Crystal, Space group, System, Theory, Remark, Result, measured
LaRh4Sn6, I-42m, "(001) surface, 14.4 Å film", DFT-PBEsol, -, DOS near EF (about ±0.2 eV) 0.545 states/eV per atom, -
HgCu₂SiS₄, #31, -, r2SCAN+rVV10, -, calculated largest eigenvalue gap in the neighborhood of the Fermi level 0.712 eV; calculated HOMO-LUMO energy gap ΔEHL 0.712 eV, -
NiCaSi₂, #194, "(112̄0) surface plane, 5.8 Å thick film", HISS, -, calculated energy gap 0.00 eV, -
Pt₂MnSc, #123, -, DFT-PBEsol, -, DOS near EF (about ±0.4 eV) 0.483 states/eV per atom; spin polarization near the Fermi level -74.73 %; maximum spin magnetic moment on a single atom 3.659 Bohr magnetons, -
NiPt₄Fe₅, #47, -, DFT-PBEsol, -, lattice parameter a 2.663 Å; unit-cell edge length b 3.676 Å; cell length c 13.22 Å; ρ 14.35 g/cm3; mean distance to the closest neighbouring atom 2.564 Å; avg. distance from Pt to its 12 NNs 2.650 Å, -
orthorhombic CsO₄I, #62, -, r2SCAN+rVV10, -, mean atomic volume 20.1 Å³ per atom, volume = 21.20 Å³/atom (diffraction)
AlAg₂, #8, "(010) surface plane, 4.4 Å thick film", DFT-r2SCAN, -, mean distance to the closest neighbouring atom 2.684 Å; slab thickness between the outermost nuclei 2.911 Å; shortest interatomic distance d_min 2.599 Å, -
V₂Ti₂GeSi, #99, "neutral germanium-on-titanium antisite defect (next to 4 Ge and 1 Si), 24-atom supercell", optB88-vdW, -, DOS near EF (about ±0.4 eV) 0.691 states/eV per atom, -
SrFe2NAs, Cmcm, -, PET-OMat-S (machine-learned potential), -, mean atomic volume 14.7 Å³ per atom, -
Sc₂SeS, #194, "neutral scandium-site vacancy, 32-atom supercell", DFT-r2SCAN, "doubtful: the average over energy may be far from the value at the Fermi level itself, and can even change the other way", DOS near EF (about ±0.4 eV) 0.407 states/eV per atom, -
Zr3Ti5N8, F222, "C substituting for N (site 2 of 5), 1 in 16", DFT-r2SCAN, -, DOS near EF (about ±0.4 eV) 0.408 states/eV per atom, -
SrMoF6, I4/m, "(110) surface, 13.0 Å film", DFT-PBEsol, -, work function φ 4.71 eV, -
ZnMnCr₂F₈, #12, -, vdW-DF2, not the ground state, net spin moment 1.08 μB per atom, -
Zn₂CdMg₂O₅, #5, "neutral magnesium-site vacancy, relative to the pure elements, supercell of 30 atoms", MACE-MPA-0+D3(BJ) (machine-learned potential), -, defect formation energy 7.48 eV, -
SbS₂, #12, "atomically thin sheet, 2 monolayers", HSEsol, -, ionisation energy 5.23 eV, -
LiNbO3-type zinc metatitanate, #161, -, DFT-PBEsol, -, bulk modulus 195 GPa, -
CdGeBr₄, #12, "atomically thin sheet, 2 monolayers", DFT (LDA), -, electron affinity χ 4.31 eV, -
Ti₄La₃O₁₂, #38, -, HISS, -, DOS near EF (about ±0.4 eV) 0.196 states/eV per atom, -
Ni₂Co₃, #166, "(0001) surface plane, 10.0 Å thick film", N12, -, net spin moment 1.19 μB per atom, -
InKS, #63, "(001) surface plane, 6.0 Å thick film", DFT-r2SCAN, -, ionisation energy 4.01 eV, -
FrLiMgTe2, I-4m2, "neutral Mg-on-Li antisite, 25-atom cell, from the pure elements", DFT-r2SCAN, -, defect formation energy 2.11 eV, -
BaEu2NiO5, Immm, -, DFT-PBEsol, -, DOS near EF (about ±0.2 eV) 1.673 states/eV per atom; spin polarization near the Fermi level 94.45 %; maximum spin magnetic moment on a single atom 6.216 Bohr magnetons, -
Sc6GaN7, C2/m, "C substituting for N (site 4 of 4), 1 in 21", DFT-r2SCAN, -, substitutional energy 4.21 eV, -
Sn₂Au₂PdSb₂, #12, "(110) surface plane, 7.9 Å thick film", DFT-r2SCAN, -, E_surf 0.60 J/m^2, -
Sn₄CuAu₃, #164, "bismuth-for-tin substitution (site 1 of 4), site fraction 1/24", DFT (LDA), -, DOS near EF (about ±0.4 eV) 0.364 states/eV per atom, -
GaB₂P₃, #8, "sulfur-for-phosphorus substitution (site 2 of 6), site fraction 1/12", SOGGA, doubtful: it includes the strain energy of another functional's geometry, substitutional energy 1.05 eV, -
cadmium oxide (CdO), #87, "neutral oxygen-site vacancy, 24-site supercell, μ_Cd at the Cd-rich limit", DFT (LDA), doubtful: it includes the strain energy of another functional's geometry, defect formation energy 0.72 eV, -
ZrTiTa2Si8, Amm2, "neutral Zr-on-Ta antisite, 36-atom cell", DFT-HSE06, -, DOS near EF (about ±0.4 eV) 0.325 states/eV per atom, -
KCs₂I₃, #164, "(112̄0) surface plane, 10.5 Å thick film", DFT-PBEsol, -, E_surf 0.15 J/m^2, -
Sr3CaHf4O12, Pm, -, B3LYP, -, calculated largest eigenvalue gap in the neighborhood of the Fermi level 6.180 eV; calculated HOMO-LUMO energy gap ΔEHL 6.180 eV, -
LuGdO₃, #62, -, DFT-HSE06, -, net spin moment 1.40 μB per atom, -
Ga₄Rh₂IrSr, #166, "sodium-for-strontium substitution, site fraction 1/4", OFR2, doubtful: it includes the strain energy of another functional's geometry, substitutional energy 1.42 eV, -